Calculated properties

| formula | space group | case | measured | method | remark | result |
|---|---|---|---|---|---|---|
| RbF5 | I4_1/amd | - | - | r2SCAN+D3(BJ) | - | theoretical smallest valence-to-conduction band gap at the same k-point 1.382 eV |
| Ga6SbN2As5 | Cm | - | - | TPSS | doubtful: the gap is so narrow that the bands may be crossed or inverted | theoretical smallest valence-to-conduction band gap at the same k-point 0.336 eV |
| SrPdCl6 | R-3m | - | - | HSE06 hybrid DFT | doubtful: it relaxed to a cell whose proportions differ from the given one's by over 8% | theoretical smallest valence-to-conduction band gap at the same k-point 2.472 eV |
| LaGeTaO6 | P4_2nm | - | - | HSE06 hybrid DFT | - | theoretical smallest valence-to-conduction band gap at the same k-point 4.361 eV |
| C6H12O6Re2S2 | P-1 | at 8 GPa | - | DD-PBE0 | - | theoretical smallest valence-to-conduction band gap at the same k-point 2.780 eV |
| HfSn2S4Se2 | P-3m1 | - | - | HSEsol | - | theoretical smallest valence-to-conduction band gap at the same k-point 1.941 eV; median ħω of optical transitions 5.712 eV |
| C2H8BrN | C2/m | keeping the C2H8IN lattice | - | HSE06+D3 | - | theoretical smallest valence-to-conduction band gap at the same k-point 5.892 eV |
| CoRh3Bi4S4 | R3 | - | - | LC-ωPBE | - | theoretical smallest valence-to-conduction band gap at the same k-point 5.366 eV |
| Sn5SSe3Te | I4mm | +2% uniaxial strain along [001] | - | HSE03 | - | theoretical smallest valence-to-conduction band gap at the same k-point 0.280 eV |
| CdHgZn2S4 | I-42m | +1% uniaxial strain along [001] | - | HSE06 hybrid DFT | - | theoretical smallest valence-to-conduction band gap at the same k-point 2.012 eV; strain-induced change in total energy 0.251 meV atom⁻¹; σ_uniaxial (tensile > 0) 0.422 GPa |
| Cd5SSeTe3 | Cm | - | - | PBE0 | - | theoretical smallest valence-to-conduction band gap at the same k-point 1.818 eV |
| CaAgSb | Pnma | +1.5% biaxial strain in the (001) plane | - | HSE06 hybrid DFT | - | theoretical smallest valence-to-conduction band gap at the same k-point 0.769 eV; median ħω of optical transitions 3.329 eV; strain-induced change in total energy 2.830 meV atom⁻¹; mean biaxial stress (tension positive) 1.232 GPa |
| C14H14Cl2ZnN2O | P-1 | - | - | HSE06+D3 | - | theoretical smallest valence-to-conduction band gap at the same k-point 2.868 eV |
| SrPbMgH6 | P3m1 | - | - | WC | - | theoretical smallest valence-to-conduction band gap at the same k-point 1.979 eV |
| C10H8Br2Cl2N2Pt | P-1 | P = 2 GPa | - | revTPSS | - | theoretical smallest valence-to-conduction band gap at the same k-point 1.945 eV |
| monoclinic Y2O3 | - | (010) biaxial strain, ε = +1.5% | unstrained Y2O3 (Ia-3): band gap 5.8 eV | evGW0@PBEsol | - | theoretical smallest valence-to-conduction band gap at the same k-point 5.988 eV |
| Sc3AlO6 | R3 | - | - | r2SCAN meta-GGA | - | theoretical smallest valence-to-conduction band gap at the same k-point 5.000 eV |
| Tl4CdHgSi2Se8 | P-42m | - | - | HSE06 hybrid DFT | - | theoretical smallest valence-to-conduction band gap at the same k-point 1.442 eV; reciprocal of the direction-averaged inverse hole effective mass 0.678 mₑ; median ħω of optical transitions 4.895 eV |
| C3H6N8O | P2_1/c | P = 1 GPa | - | r2SCANh | - | theoretical smallest valence-to-conduction band gap at the same k-point 4.101 eV |
| Co8P8Te5Se3 | P1 | (001) biaxial strain, ε = -3% | - | evGW0@r2SCAN | - | theoretical smallest valence-to-conduction band gap at the same k-point 1.305 eV |
| Ta2Ni2AlIn | P-4m2 | keeping the Ta2Pt2AlIn lattice | - | HISS | - | theoretical smallest valence-to-conduction band gap at the same k-point 0.380 eV |
| Kr | P6_3/mmc | P = 1.5 GPa | Kr (Fm-3m) at ambient pressure: band gap 11.59 eV | DD-RSH-CAM | - | theoretical smallest valence-to-conduction band gap at the same k-point 11.95 eV |
| ZnHgSSe | P3m1 | (10-10) biaxial strain, ε = -3% | - | GW (G₀W₀@r2SCAN) | - | theoretical smallest valence-to-conduction band gap at the same k-point 1.172 eV |
| HfZrSnS6 | R-3 | keeping the HfTiSnS6 lattice | - | PBE0 | - | theoretical smallest valence-to-conduction band gap at the same k-point 2.660 eV |